Computed values

compound; space group; case; method; remark; result; lab value
SnHfS4; C2/c, no. 15; -; rVV10; -; wavenumber of the lowest-lying optical phonon at the Brillouin zone centre (negative if imaginary) 35.77 cm-1; -
Co4LuY3; Cm, no. 8; under 7.5 GPa; PET-MAD-S 1.6 (machine-learned potential); without LO-TO splitting; top zone-centre optical mode 293 cm-1; -
Al3PtLa2; R-3m, no. 166; under 1 GPa; DFT (r2SCAN); -; atomic volume 20.9 Å^3/atom; -
zinc blende lithium chloride; -; -; hybrid DFT (HSE06); -; calculated minimum direct energy gap 7.380 eV; LiCl (Fm-3m): band gap 9.4 eV
HfZnN2; I-42d, no. 122; -; GLLB-SC; doubtful; directionally averaged hole effective mass (harmonic mean) 1.525 m0; -
PtSrO3; P6_322, no. 182; -; r2SCAN+D3(BJ); -; "average ε_∞ 4.327; long-wavelength index of refraction (isotropic average) 2.080; linear birefringence (e-ray index minus o-ray index) 0.581"; -
aluminum niobate; P2/c, no. 13; ε_biax = +1% in the (100) plane; DFT-PBEsol; -; atomic volume 10.1 Å^3/atom; -
Sr2ZrTiO6; C2/m; +1.6% biaxial strain in the (001) plane; DFT (r2SCAN); -; "E(ε) − E(0) 6.353 meV/atom; mean in-plane stress (negative in compression) 4.854 GPa"; -
AlSc3N; P6_3/mmc, no. 194; -; HSE12; -; calculated bandgap energy 0.00 eV; -
Mg2AgAlSe4; I-42m; -; DFT (LDA); doubtful; directionally averaged hole effective mass (harmonic mean) 0.487 m0; -
HgK2SiSe4; I-42m, no. 121; -; DFT (r2SCAN); without LO-TO splitting; top zone-centre optical mode 397 cm-1; -
CaMg5N2Bi2; I4/mmm, no. 139; -; DFT (r2SCAN); -; "mass density 5.618 g/cm3; average nearest-neighbor distance 2.404 Å; length of lattice vector a 6.253 Å; c-axis lattice parameter 9.185 Å; mean bond length at the Ca site for 2-fold coordination 2.422 Å; mean bond length at the Mg site for 2-fold coordination 2.206 Å"; -
Al3TaNi2; Cmmm, no. 65; at the lattice parameters of Ti2TaAl3; DFT (LDA); -; DOS near E_F (about ±0.2 eV) 0.632 states/eV per atom; -
CdZn4S3Te2; R3m; +0.75% biaxial strain in the (11-20) plane; DFT (r2SCAN); -; wavenumber of the lowest-lying optical phonon at the Brillouin zone centre (negative if imaginary) 28.92 cm-1; -
Mg3CdS2Te2; Pm, no. 6; ε_biax = -1.5% in the (001) plane; DFT (r2SCAN); -; "wavenumber of the lowest-lying optical phonon at the Brillouin zone centre (negative if imaginary) 42.20 cm-1; average ε_∞ 4.915; long-wavelength index of refraction (isotropic average) 2.217"; -
InScYN3; I4mm, no. 107; -; DFT (r2SCAN); -; enthalpy of formation -1.34 eV/atom; -